Ca2Rh3Zn (space group No. 166), uniaxially strained by +1% along [0001] by r2SCAN → computed electronic band gap 0.00 eV
Ge4Si7C (space group P3m1), -0.75% biaxial strain in the (0001) plane by vdW-DF3-opt2 → computed electronic band gap 0.00 eV
Fe4PtPdNi2 (space group No. 65), at p = 10 GPa by LDA → computed electronic band gap 0.00 eV
ordered NbVSi2As1.5P0.5 (space group No. 107) by AM05 → computed electronic band gap 0.00 eV
ScBiTe (space group No. 129) by HISS → computed electronic band gap 0.00 eV
VSnS2Se2 (space group No. 6), +3% isotropic strain within the (100) plane by rev-vdW-DF2 → computed electronic band gap 0.00 eV
Ca2N2Br (space group C2/c), +0.5% biaxial strain in the (010) plane by r2SCAN → computed electronic band gap 0.00 eV
PtZn2Cu4 (space group No. 160) by PBEsol → computed electronic band gap 0.00 eV
RuRh8 (space group No. 139), under biaxial strain of +2% in the (001) plane, other dimensions fixed by PBEsol → computed electronic band gap 0.00 eV
W2ZrS2Se4 (space group No. 156) by r2SCAN → computed electronic band gap 0.00 eV
PbMnC2O6 (space group No. 166) by HSE06 → computed electronic band gap 2.97 eV
MnTiF6 (space group No. 148) by PBEsol+DMFT → computed electronic band gap 4.56 eV
ordered Si0.375Ge0.625 (space group No. 160), -1.5% isotropic strain within the (0001) plane by B3PW91 → computed electronic band gap 1.37 eV
C6H9N3S2 (space group P21), +2.4% biaxial strain in the (001) plane, other dimensions held by r²SCAN+D3(BJ)-ATM → computed electronic band gap 2.28 eV
Cr3Si-type Mo3Si, uniaxially strained by -1.5% along [001] by rSCAN → computed electronic band gap 0.00 eV [experiment: unstrained Mo3Si (Pm-3n): band gap = 0 eV (a metal, no gap)]
SrMgYTaO6 (space group No. 216) by MS2 → computed electronic band gap 3.52 eV
Cu3AgGa2Al2Te8 (space group C2) by PBEsol → computed electronic band gap 0.18 eV
Co2NiGe3 (space group No. 123) by LDA → computed electronic band gap 0.00 eV
Hf4Zr4Mo3WIr4 (space group P-43m) by optB88-vdW → computed electronic band gap 0.00 eV
ordered Sc0.2In0.6Al0.2N (space group No. 44) by r2SCAN → computed electronic band gap 0.86 eV
BiSbO4 (space group No. 65) by PBEsol → computed electronic band gap 0.85 eV
Pd2VMo2Se10 (space group No. 164) by HSE06 → computed electronic band gap 0.00 eV
Cd3Be5S4Se4 (space group No. 156), at p = 12 GPa by sX-LDA → computed electronic band gap 1.05 eV
C6H28N6S6Ge2 (space group P-1) by LDA (remark: doubtful: the cell isn't fully relaxed) → computed electronic band gap 2.56 eV
HfZr2C2 (space group No. 156) by r2SCAN → computed electronic band gap 0.00 eV
1T-TiSe2, uniaxially strained by -0.75% along [11-20] by r²SCAN+D3(BJ) → computed electronic band gap 0.00 eV [experiment: unstrained TiSe2 (1T, normal state (1x1x1), P-3m1): band gap = 0.08 eV (300 K, ARPES)]
Ca8Pt (space group Fm-3m), on the lattice of Ca8Co by PBEsol → computed electronic band gap 0.00 eV
MoReS2Te2 (space group No. 44), +1.6% isotropic strain within the (001) plane by PBEsol → computed electronic band gap 0.00 eV
LaRu2GeSi (space group I4mm) by SCAN → computed electronic band gap 0.00 eV
Ti3Ni4Ge4 (space group No. 71) by rVV10 → computed electronic band gap 0.00 eV
SrTiV2O8 (space group P-3m1) by optB88-vdW → computed electronic band gap 2.27 eV
CdPb4S4Se (space group R3m) by WC → computed electronic band gap 0.51 eV